DFT results

HISS predicts that AlGaZn2Li (I-4m2) has a computed energy gap of 0.00 eV.
HSE06 predicts that MgCaGe (P4/nmm) has a computed energy gap of 0.48 eV.
PBEsol+D3 predicts that MgCd3Zn2Se6 (P3m1) (+0.8% biaxial strain in the (11-20) plane) has a computed energy gap of 0.65 eV.
r2SCAN-L gives Ga4InSb5 (Imm2) (remark: doubtful: the gap is so narrow that the bands may be crossed or inverted) a computed energy gap of 0.07 eV.
optB88-vdW predicts that VTiWSi6 (P2) (on the lattice of ZrTiWSi6) has a computed energy gap of 0.00 eV.
vdW-DF3-opt1 gives AlAu2Ag (Cm) a computed energy gap of 0.00 eV.
PBEsol+DMFT predicts that NiCuSb2 (P-3m1) has a computed energy gap of 0.00 eV.
r2SCAN+SOC predicts that CsOsF6 (R-3) has a computed energy gap of 1.77 eV.
HSE06 predicts that Ta3TiSi2 (Fmm2) has a computed energy gap of 0.00 eV.
As measured, unstrained MnGa2S4 (I-4) has a band gap of 3.75 eV (single crystal, along c, spectroscopic ellipsometry). DD-r2SCANH predicts that manganese thiogallate (I-4) (+1.5% biaxial strain in the (001) plane) has a computed energy gap of 3.65 eV.
SCAN predicts that CuCdInS3 (Cm) has a computed energy gap of 0.21 eV.
HISS+SOC predicts that SnCd2SiP4 (I-4) (-2.4% biaxial strain in the (110) plane) has a computed energy gap of 2.18 eV.
HISS+SOC gives Mg2CuGaSe4 (I-42m) (+2.4% uniaxial strain along [110], other dimensions held) a computed energy gap of 2.51 eV.
PBEsol predicts that distrontium germanide (Fm-3m) (-1.5% uniaxial strain along [111], other dimensions held) has a computed energy gap of 0.22 eV.
HSE06 predicts that PbAg4SiS6 (Cm) has a computed energy gap of 0.90 eV.
GW (G0W0@r2SCAN) predicts that Sn2LiBr5 (P-1) (on the lattice of LiSn2Cl5) has a computed energy gap of 2.71 eV.
PBEsol gives NaAgCdSiTe4 (I-4) a computed energy gap of 1.04 eV.
HSE06 predicts that ZnAgCuGeS4 (I-4) (+1.12% shear strain between [110] and [001]) has a computed energy gap of 1.61 eV.
Measurements on PbS (Fm-3m) find a band gap of 0.42 eV (NaCl type, 300 K, direct). LDA gives galena (PbS) (Fm-3m) a computed energy gap of 0.00 eV.
HSE06 predicts that AlIn3PSb3 (Amm2) (on the lattice of In3AlAsSb3) has a computed energy gap of 0.32 eV.
r²SCAN predicts that SnPdPr (P-62m) has a computed energy gap of 0.00 eV.
PBEsol+DMFT gives Si2TiS3Se3 (P3m1) a computed energy gap of 0.00 eV.
HSE06+D3(BJ) gives tantalum(IV) sulfide (R-3m) (-0.8% biaxial strain in the (0001) plane) a computed energy gap of 0.00 eV.
HSEsol predicts that Cd3MgS2Se2 (R3m) has a computed energy gap of 0.86 eV.